Calculated properties

formula & symmetry & case & experimental value & functional & mean atomic volume [A^3/atom] \\
\hline
Hf2SSe2Te & Cm & -1.2% uniaxial strain along [001] & - & PBE+D3(BJ) & 25 \\
Sr₃SnTiO₇ & I4mm & - & - & rigid-ion Morse (force field) & 14 \\
VMoCo₂Si₂ & P4̄m2 & 6 GPa & - & PBE & 13 \\
L12 FeNi₃ & Pm3̄m & - & volume = 11.14 Å³/atom (diffraction) & EAM (force field) & 10 \\
SrPtIn₂ & Cmcm & - & - & PET-MAD-S 1.6 (machine-learned potential) & 25 \\
Ga₂AlSb₃ & I4̄m2 & - & - & LDA & 28 \\
AuZn & P6₃/mmc & - & AuZn (Pm-3m): volume = 15.48 Å³/atom (diffraction) & LDA & 17 \\
Ba2YNi3O7 & Pmmm & - & - & PBE+U & 14 \\
Mn & Fm-3m & - & Mn (I-43m): volume = 12.21 Å³/atom (298 K, diffraction) & LDA & 10 \\
CuPt-ordered Ga2PAs & R3m & +2.25% biaxial strain in the (0001) plane & - & PBE & 23 \\
Pb4SSe2Te & Pmm2 & -1.5% biaxial strain in the (001) plane & - & GFN1-xTB (tight binding) & 28 \\
HfZrN & Cmmm & +2% uniaxial strain along [010] & - & PET-OMat-S (machine-learned potential) & 16 \\
AlSb & P4/mmm & - & AlSb (F-43m): volume = 28.86 Å³/atom (diffraction) & PBEsol & 22 \\
Ti₂SiGe & P6̄m2 & -1.6% isotropic strain within the (0001) plane & - & optB88-vdW & 18 \\
SnSi₅ & P3m1 & - & - & LDA & 22 \\
WNbCSi & R3m & - & - & PET-OMAD-S (machine-learned potential) & 13 \\
NiPt₃GeSi₃ & Pm & - & - & PBE & 15 \\
Hf2GeSiO8 & I-4 & - & - & LDA & 10 \\
willemite-II Si3N4 & I-43d & +1% biaxial strain in the (001) plane & unstrained Si3N4 (P63/m): volume = 10.42 Å³/atom (diffraction) & PBE & 10 \\
Hf4NbN5 & I4/mmm & - & - & PBEsol & 11 \\
In₃AsSb₂ & Cm & P1 chemical order, 50% hetero-pairs & - & PBE & 34 \\
VMn₃O₈ & C2/m & - & - & PET-OMat-S (machine-learned potential) & 10 \\
CsCl-type ruthenium aluminide & - & - & volume = 13.39 Å³/atom (diffraction) & PBEsol & 13 \\
SnPb2SiGe4 & Amm2 & +1.5% biaxial strain in the (010) plane & - & SevenNet-l3i5 (machine-learned potential) & 29 \\